According to r2SCAN+rVV10, SbNOF6 [Pa-3] has a formation energy of -1.93 eV per atom.
At the r²SCAN level, Mo1 W3 [Pm-3n] shows a formation energy of 0.13 eV per atom.
According to r²SCAN, Ta3V3C [I41/amd] has a formation energy of -0.20 eV per atom.
At the r²SCAN level, OsTc3N2 [P63/mmc] shows a formation energy of -0.12 eV per atom.
At the r²SCAN level, Ge1 Li2 P4 Zn3 [I-42m] shows a formation energy of -0.47 eV per atom.
At the r²SCAN level, Ni1 Os5 Re4 [Amm2] shows a formation energy of -0.09 eV per atom.
According to r²SCAN, Be3 Cu4 Zn1 [P4/mmm] has a formation energy of -0.11 eV per atom.
At the PBE0 level, ilmenite-type lithium tantalate [R-3] shows a formation energy of -2.77 eV per atom. Experimentally, LiTaO3 (rhombohedral, R3c) has a formation enthalpy of -1416 kJ/mol (powder, 298 K, oxide melt solution calorimetry with thermochemical cycle).
According to r2SCAN+rVV10, As4 Cd1 Ga2 Ge1 [P2221] has a formation energy of -0.26 eV per atom.
According to r²SCAN, O9 P2 Sb2 Tl2 [C2/c] has a formation energy of -1.81 eV per atom.
According to r2SCAN+rVV10, As4 Ca1 Gd2 Th1 [Cmmm] has a formation energy of -1.67 eV per atom.
According to r²SCAN, Al3 Mn2 [P4132] has a formation energy of -0.20 eV per atom. Measurements on Al3 Mn2 (phase not stated) find a formation enthalpy of -15.3 kcal/mol (298 K).